DFT results

* GaAlBi$_{2}$ in I$\bar{4}$2d: TPSSh calculated band-gap energy 0.0 eV
* orthorhombic iron disulfide, under an applied pressure of 2 GPa: PBEsol+DMFT highest long-lived on-site d-electron moment in the paramagnetic (PM) phase 0.018 μ_B, largest instantaneous d-shell moment m$_{inst}$ 1.414 μ_B
* cinnabar-type HgSe in P3221: HSE06+D3 calculated band-gap energy 1.6 eV [measured: HgSe (F-43m): band gap = 0.0 eV (zero-gap material)]
* CdIn$_{2}$SiAs$_{2}$P$_{2}$ in Fmm2: PBEsol (remark: doubtful) mean electronic dielectric constant ε$_{∞}$ 12.77, static refractive index n(0) averaged over directions 3.574
* aluminum niobate in F$\bar{4}$3m: r2SCAN+D3(BJ)-ATM lowest Γ-point phonon frequency excluding acoustic modes (imaginary reported as negative) 29.16 cm⁻¹, mean electronic dielectric constant ε$_{∞}$ 2.224, static refractive index n(0) averaged over directions 1.491, optical anisotropy Δn (n$_{e}$ − n$_{o}$) 0.000
* PtNiCuAl3 in P3m1, -1.2% uniaxial strain along [1-100]: r2SCAN+rVV10 electronic density of states near the Fermi level (within about 0.2 eV) 0.239 states/eV per atom, uniaxial stress σ (positive in tension) -1.978 GPa
* AgAlSiSe$_{4}$ in I$\bar{4}$, under uniaxial strain of -1% in the [001] direction: HSE06+BSE 589 nm refractive index with excitonic contributions included 2.834
* Sn$_{4}$SSe$_{7}$ in P3m1: HSE06+D3(BJ) calculated band-gap energy 1.3 eV
* Hf2SnGeO8 in Cmmm: PBEsol static k value 19
* Ag$_{2}$MnSbS$_{4}$ in I$\bar{4}$2m: HSE06 magnetization M 0.5 μB per atom
* GaAlB2Sb4 in Cm: PBEsol bulk elastic modulus 72 GPa
* Ba$_{3}$In$_{2}$O$_{6}$ in I4/mmm: r2SCAN+D3(BJ) mean electronic dielectric constant ε$_{∞}$ 4.236, static refractive index n(0) averaged over directions 2.058
* RbK2NaCl4 in P2/m: r2SCAN (remark: without LO-TO splitting) maximum zone-center phonon frequency (no LO-TO splitting) 180 cm⁻¹
* Hf1 Mo2 Te8 W1 in C2: vdW-DF calculated band-gap energy 0.0 eV
* Co3Ga2Ge in Cmmm: LDA E$_{form}$ -0.2 eV per atom
* SnGeSi$_{6}$ in Cm: GFN1-xTB (tight binding) mean atomic volume 23 Å³/atom
* InAl4P5 in I-4: LDA mean atomic volume 21 Å³/atom
* Sc$_{4}$SSe$_{3}$Te$_{2}$ in R3m: vdW-DF hole eff. mass (directional harmonic avg.) 0.442 m_e
* HfZr$_{4}$S$_{3}$Se$_{7}$ in P3m1, under uniaxial strain of +2% in the [11$\bar{2}$0] direction: r2SCAN+D3(BJ) mean ε$_{trans}$ -0.394 %
* K2Ag2ThS4 in C2/m, +1.6% uniaxial strain along [100]: optB88-vdW mean atomic volume 25 Å³/atom
* scandium(III) selenide in Immm: LDA energy difference ΔE with respect to the R$\bar{3}$ phase 3.16 meV per atom
* α-vanadium pentoxide in Pmmn, biaxially strained by +1% in the (001) plane, cell otherwise fixed: PBEsol (remark: without LO-TO splitting) maximum zone-center phonon frequency (no LO-TO splitting) 1028 cm⁻¹ [measured: unstrained V2O5 (Pmmn): highest zone-centre phonon = 992 cm⁻¹ (Raman spectroscopy)]
* Cs$_{3}$AuBr$_{2}$ in I4/mmm: r2SCAN E$_{form}$ -1.5 eV per atom
* BeZn2STeSe in C2: PBEsol mean atomic volume 21 Å³/atom
* AgCuAl$_{2}$O$_{4}$ in P$\bar{6}$m2, +1% (0001) biaxial strain: r2SCAN length of lattice vector a 2.891 Å, unit cell dimension c 11.75 Å, mass per unit volume 5.649 g/cm³, mean nearest-neighbour distance 1.923 Å, shortest O nearest-neighbour distance 1.864 Å, maximum first-shell bond length around oxygen 2.110 Å
* Mg$_{3}$GeSe$_{4}$ in I$\bar{4}$2m: r2SCAN+D3(BJ) conduction-band effective mass 0.52 m_e
* A15 Ta3Au in Pm-3n: HSE06 electronic density of states near the Fermi level (within about 0.2 eV) 0.916 states/eV per atom
* Ta$_{5}$Mo$_{2}$ in R$\bar{3}$m: PET-OMat-S (machine-learned potential) c$_{44}$ 60.05 GPa, VRH Poisson's ratio 0.385, polycrystalline longitudinal sound velocity 4.277 km/s, speed of sound (shear waves, polycrystal) 1.851 km/s, Debye characteristic temperature from elastic data 240.1 K
* platinum ditelluride in P$\bar{3}$m1, -1.6% (0001) biaxial strain: HSE06 (remark: without LO-TO splitting) maximum zone-center phonon frequency (no LO-TO splitting) 183 cm⁻¹
* LaRhF$_{6}$ in R$\bar{3}$: PBEsol mass per unit volume 4.230 g/cm³, mean nearest-neighbour distance 2.011 Å, length of lattice vector a 5.710 Å, unit cell dimension c 14.84 Å, mean bond length between the La site and its 6 nearest neighbours 2.314 Å
* RuRh$_{7}$ in Fm$\bar{3}$m: PET-OMAD-S (machine-learned potential) bulk elastic modulus 282 GPa
* defect chalcopyrite manganese gallium selenide, -2.4% (001) biaxial strain: r2SCAN (remark: without LO-TO splitting) maximum zone-center phonon frequency (no LO-TO splitting) 255 cm⁻¹ [measured: unstrained MnGa2Se4 (I-4): highest zone-centre phonon = 255.3 cm⁻¹ (single crystal, 295 K, polarised Raman)]